Simulation summary

manganese aluminate spinel by r²SCAN+U => maximum local magnetic moment 4.01 μB, saturation magnetization 0.00 T, energy by which FM order is favored over the best competing order -28 meV per magnetic atom [expt.: ordered moment = 3.7 μB (spinel, for Mn, neutron diffraction)]
rhombohedral BaCaNI in R$\bar{3}$m by r²SCAN+rVV10 => formation energy per atom -1.33 eV atom⁻¹
CsBrF4 in Immm by r²SCAN+rVV10 => formation energy per atom -1.80 eV atom⁻¹
monoclinic Al$_{3}$BN$_{4}$ in Cm by HSE06 => computed direct gap E$_{g}$^dir 5.29 eV
Ni2In-type magnesium germanide by r²SCAN => density 3.50 g/cc, decomposition energy ΔE$_{d}$ (compound minus competing phases) 215 meV per atom, E$_{coh}$ 2.57 eV atom⁻¹, DOS at E$_{F}$ 0.26 per eV per atom [expt.: Mg2Ge (antifluorite, Fm-3m): density = 3.08 g/cm³]
hexagonal actinium nitride (AcN) in P6$_{3}$mc by derived from the RPA on a second structure type (on r²SCAN's orbitals) => magnitude of the RPA total-energy difference relative to the rocksalt (B1) phase 25 meV per atom
(0 1 1) monoclinic ZnBeSi$_{2}$N$_{4}$ surface in Pc by r²SCAN (remark: may be polar) => surface energy per unit area 2.18 J m-2
tetragonal Ag$_{2}$HgSiTe$_{4}$ in I$\bar{4}$ by r²SCAN => compression modulus 44 GPa
wurtzite HgS in P63mc by r²SCAN+rVV10 => shear modulus 13 GPa, Young's modulus E 37 GPa
V12FeSi3 in Pmmm, double counting: fixed, kelvin: 600 by r²SCAN+DMFT at 600 K with a fixed double counting => magnetic-ion contribution to the states at the poorer edge of the DMFT gap (0 if there is no gap or a wide band sets it) 0.00 %
irarsite (IrAsS) in P2$_{1}$3 by r²SCAN => net spin moment 0.00 μ_B/atom
monoclinic Ti$_{5}$NbC$_{6}$ in C2/m by r²SCAN => compression modulus 272 GPa
inverse trirutile Cr$_{2}$WO$_{6}$ by r²SCAN+U => maximum local magnetic moment 2.40 μB, saturation magnetization 0.00 T, energy by which FM order is favored over the best competing order -10 meV per magnetic atom [expt.: ordered moment = 2.1 μB (tetragonal, for Cr, neutron diffraction)]
Ruddlesden-Popper barium orthostannate by r²SCAN => formation energy per atom -2.58 eV atom⁻¹
K2CuVS4 in Fddd by HSE06 => computed band gap 2.30 eV
double perovskite Ba2ScNbO6 in Fm-3m by G0W0 with spin-orbit coupling => computed band gap 4.61 eV
Zr2TiC2 in C2/m by r²SCAN => shear modulus 120 GPa, Young's modulus E 293 GPa
monoclinic CaY$_{2}$Te$_{2}$Se$_{2}$ in P2/m by r²SCAN => shear modulus 26 GPa, Young's modulus E 65 GPa
hexagonal Na$_{3}$Ca$_{3}$AlAs$_{4}$ in P6$_{3}$mc by HSE06 => computed band gap 1.60 eV
monoclinic Cu$_{4}$ZnAl in C2/m by r²SCAN => compression modulus 145 GPa
tetragonal NaLiS in P4/nmm by HSE06 => computed band gap 4.21 eV
(2 2 1) cubic ZrZn surface in Pm$\bar{3}$m by r²SCAN => vacuum work function 3.67 eV
Y3Ni3Ga8 in Immm by r²SCAN => net spin moment 0.00 μ_B/atom
perovskite manganese metagermanate by r²SCAN => cell volume per atom 9.6 Å^3/atom [expt.: MnGeO3 (Pbca): volume = 12.20 Å³/atom (diffraction)]